Calculated properties

Compound  Space group  System  Functional  Remark  Result  experiment
La2InF  P4/nmm  -  r2SCAN  -  magnetization M 0.00 μB per atom  -
rhombohedral Ca$_2$Zr$_7$O$_{16}$  R$\bar{3}$  -  r2SCAN  -  total (electronic + ionic) dielectric constant 21.1  -
rhombohedral CaPrSiBr  R3m  -  r2SCAN+rVV10  -  ρ 4.07 g cm⁻³; energy above the convex hull of competing phases 117 meV per atom  -
NaCl-type calcium selenide  -  temperature: 300  Boltzmann equation in r2SCAN  -  lattice thermal conductivity (κ$_{xx}$ + κ$_{yy}$ + κ$_{zz}$)/3 at 300 K in r2SCAN 16.3 W/m·K; lowest principal lattice thermal conductivity at 300 K from the phonon Boltzmann equation with r2SCAN force constants 16.30 W/m·K; ratio of κ$_L$ in the most conductive direction to that in the least conductive at 300 K (Boltzmann transport, r²SCAN) 1.00; mean relative spectral width of the phonon modes at 300 K from Boltzmann transport theory at the r²SCAN level 0.84 %; fractional contribution of intermode tunnelling to κ$_{ph}$ at T = 300 K from the phonon Boltzmann equation in r2SCAN 0.40 %  -
tetragonal LiLaMg$_2$  P4/nmm  -  r2SCAN  -  magnetization M 0.00 μB per atom  -
monoclinic Sr$_3$CuO$_5$  P2/m  -  r2SCAN+U  -  computed minimum direct band gap 0.99 eV  -
Pd2PtAl6  P4/mmm  -  r2SCAN, for the best-conducting or the mean polarisation  above a zero of ε1 at 2.84 eV that is too damped to count  lowest plasmon excitation energy (polarization-averaged or polarized along the best-conducting direction) 16.79 eV  -
trigonal LiBiSe$_2$  P$\bar{3}$m1  -  r2SCAN+rVV10  -  formation energy per atom -0.80 eV per atom  -
trirutile-type magnesium tantalate  -  wavelength: 193  HSE06 with independent particles, at long wavelengths  -  n(0) (HSE06, IPA) 2.05; long-wavelength birefringence in the independent-particle approximation with HSE06 bands 0.083  refractive index = 2.07 (in the basal plane, direct focusing in a polarizing microscope)
rhombohedral MgMnAl$_2$O$_6$  R3  temperature: 300  Boltzmann equation in PET-OMat, on a structure that the potential relaxed and DFT didn't  -  average κ$_L$ at 300 K (MLIP, BTE) 18.10 W/m·K; κ$_L$ along the highest-κ$_L$ direction (BTE, MLIP, 300 K) 18.35 W/m·K; lattice thermal conductivity along the least conductive direction at 300 K (BTE, machine-learned potential) 17.61 W/m·K; highest-to-lowest directional ratio of lattice thermal conductivity κ$_l$ at 300 K obtained by solving the BTE with a machine learning potential (MLP) 1.04; mean lattice contribution to the thermal conductivity at 300 K with all elements monoisotopic (Boltzmann equation, machine-learnt potential) 18.23 W/m·K; average phonon linewidth-to-frequency ratio at 300 K from the Boltzmann transport equation with a machine-learned interatomic potential 0.90 %  -
GdLuO3  R-3  temperature: 300  Boltzmann equation in r2SCAN  -  mean relative spectral width of the phonon modes at 300 K from Boltzmann transport theory at the r²SCAN level 1.97 %; fractional contribution of intermode tunnelling to κ$_{ph}$ at T = 300 K from the phonon Boltzmann equation in r2SCAN 2.62 %  -
Ni3Si2  P21/m  (21-1) surface, no spin  r2SCAN  -  γ$_{surf}$ 1.88 J m-2  -
orthorhombic CuAlSeS  I2$_1$2$_1$2$_1$  -  r2SCAN  -  lattice thermal conductivity along the most conductive direction at 300 K (BTE, r2SCAN) 5.19 W/m·K  -
rhombohedral MgHfN$_2$  R$\bar{3}$m  -  r2SCAN+rVV10  -  formation energy per atom -1.75 eV per atom  -
spinel AgIn$_5$S$_8$  -  (100) facet, alternative termination  r2SCAN+rVV10  -  γ$_{surf}$ 0.55 J m-2  -
tetragonal Ba$_2$PbTiO$_6$  P4mm  (211) facet  r2SCAN  may be polar  γ$_{surf}$ 1.15 J m-2  -
Sc2B2C  R-3m  -  r2SCAN  -  ρ 3.64 g cm⁻³; energy above the convex hull of competing phases 112 meV per atom; cohesive energy 6.29 eV per atom; density of states at the Fermi energy 0.21 per eV per atom  -
monoclinic LiCu$_2$O$_3$  C2/m  -  r2SCAN  -  computed band gap E$_g$ 0.00 eV  -
Li2AuSn  F-43m  -  r2SCAN  -  shear modulus 28 GPa; Young's modulus E 73 GPa  -
YZr2N3  P4/nmm  -  r2SCAN  -  compression modulus 223 GPa  -
tetragonal SrRh$_2$Bi$_2$  P4/nmm  (103) facet  r2SCAN  -  γ$_{surf}$ 0.72 J m-2  -
trigonal Mg$_2$ScAsSe$_2$  P3m1  -  r2SCAN with independent particles and G0W0's gap  -  polarization-dependent absorption edge shift 0.19 eV; high-frequency dielectric constant ε$_∞$ in the independent-particle approximation 7.70; photovoltaic efficiency limit for an absorber thickness of 500 nm 4.6 %; absorption coefficient at 589 nm 0.00 per μm  -
orthorhombic TiTaO$_4$  Cmm2  -  PBEsol  -  ρ 7.30 g cm⁻³; energy above the convex hull of competing phases 12 meV per atom; density of states at the Fermi energy 0.31 per eV per atom  -
tetragonal Bi$_2$O$_2$ICl  P4/nmm  temperature: 300  r2SCAN+rVV10  -  c-axis phonon thermal conductivity κ$_{ph}$ at T = 300 K (Boltzmann transport equation, r²SCAN meta-GGA) 0.59 W/m·K  -